First-principles data

NaMoAl$_2$F$_6$ (space group Fm$\bar{3}$m), on the lattice of NaMoTl2F6
functional: DFT (r2SCAN)
largest local spin magnetic moment μ$_{spin}$: 1.964 μB

Cd$_2$Sn$_2$SSe$_3$ (space group P3m1)
functional: LAK
directional harmonic mean hole mass ⟨1/m$_h$*⟩⁻¹: 0.758 m_0

rutile SnO$_2$ (space group P4$_2$/mnm)
functional: MACE-MPA-0 (machine-learned potential)
remark: without LO-TO splitting
top zone-centre optical mode: 706 1/cm
expt.: highest zone-centre phonon = 776 cm⁻¹ (rutile, B2g Raman)

TiRuFeGe (space group F$\bar{4}$3m), +3% uniaxial strain along [001]
functional: hybrid DFT (HSE06)
V/N: 13.0 A^3/atom

SrBiAsO$_6$ (space group P312)
functional: DFT (r2SCAN)
V/N: 14.2 A^3/atom

SrGaAlTeSe$_3$ (space group Aem2)
functional: DFT (r2SCAN)
formation energy: -1.24 eV per atom

InAl$_4$N$_2$As$_3$ (space group R3m), on the lattice of InAl4N2P3
functional: DFT (r2SCAN)
calculated band-gap energy: 0.00 eV

YNiB$_2$ (space group Amm2), +2.25% uniaxial strain along [100]
functional: hybrid DFT (HSE06)
V/N: 13.8 A^3/atom

Sc$_3$Pd$_2$Ni (space group P4/mmm)
functional: DFT (r2SCAN)
formation energy: -0.78 eV per atom

Sr$_5$CaO$_6$ (space group C2/m)
functional: HLE17
calculated band-gap energy: 4.35 eV

NbRuRhGa (space group F$\bar{4}$3m)
functional: DFT-PBEsol
DOS within ~0.2 eV of E$_F$: 1.056 states/eV per atom
mean carrier speed at the Fermi energy: 2.371 10⁵ m/s

KGaTe$_2$ (space group I4/mcm)
functional: DFT (LDA)
frequency of the highest optical mode at Γ in the computed cell: 232.4 1/cm

D019 MoIr$_3$
functional: OFR2
DOS within ~0.2 eV of E$_F$: 0.596 states/eV per atom

B2 NiAl (space group Pm-3m), +2% uniaxial strain along [110]
functional: PET-MAD-S 1.6 (machine-learned potential)
remark: without LO-TO splitting
top zone-centre optical mode: 308 1/cm

LiSr$_2$CuO$_4$ (space group P4/mmm)
functional: r2SCAN+D4
remark: doubtful
static relative permittivity: 13.7

Cs$_2$HgGeSe$_4$ (space group I$\bar{4}$)
functional: PET-OMAD-S (machine-learned potential)
bulk modulus B$_0$: 21 GPa

RbClF6 (space group R-3m)
functional: DFT (r2SCAN)
remark: doubtful
effective mass of electrons: 3.00 m_0

In2GaAl2P5 (space group I-4m2), +2.25% shear strain between [110] and [001]
functional: hybrid DFT (HSE06)
calculated band-gap energy: 2.15 eV

Al5Bi2As2Sb (space group R3m)
functional: rSCAN
remark: doubtful: it includes the strain energy of another functional's geometry
formation energy: -0.24 eV per atom

CaHfGa (space group P4/nmm)
functional: hybrid DFT (HSE06)
lowest q = 0 optical phonon frequency ν$_{opt}$ (minus sign if imaginary): 96.18 1/cm

K$_3$NbO$_4$ (space group I4/mmm)
functional: hybrid DFT (HSE06)
formation energy: -1.77 eV per atom

Mo$_3$S$_3$Se$_2$Te (space group Cm), +1.5% biaxial strain in the (001) plane, other dimensions held
functional: r2SCAN+D3(BJ)
remark: without LO-TO splitting
top zone-centre optical mode: 420 1/cm

AgMgSbO$_4$ (space group I$\bar{4}$)
functional: TM
calculated band-gap energy: 0.91 eV

SrNiF$_6$ (space group R$\bar{3}$m), at 4 GPa
functional: rSCAN
calculated E$_g$ (direct): 1.882 eV

CaGa2Te4 (space group P-42m)
functional: DFT (r2SCAN)
formation energy: -0.70 eV per atom

HfTiOS (space group P6$_3$mc)
functional: DFT-PBEsol
remark: without LO-TO splitting
top zone-centre optical mode: 414 1/cm

NbRuN$_2$ (space group Pmc2$_1$)
functional: DFT-PBEsol
bulk modulus B$_0$: 124 GPa

VTe$_2$ (space group P$\bar{6}$m2), +2% biaxial strain in the (0001) plane
functional: rVV10
largest local spin magnetic moment μ$_{spin}$: 1.071 μB
E(ε) − E(0): 6.251 meV per atom
mean in-plane normal stress in the tension-positive convention: 1.801 GPa

CaIrGa3 (space group I4mm)
functional: DFT-PBEsol
bulk modulus B$_0$: 80 GPa

zircon-type ScVO$_4$ (space group I4$_1$/amd), at 6 GPa
functional: MS-PBEl
V/N: 11.7 A^3/atom
expt.: ScVO4 (I41/amd) at ambient pressure: volume = 11.79 Å³/atom (296 K, diffraction)

TaCu$_3$Al$_2$ (space group P4/mmm)
functional: optPBE-vdW
formation energy: -0.13 eV per atom

RbCuSe (space group P63/mmc)
functional: DFT (r2SCAN)
formation energy: -0.79 eV per atom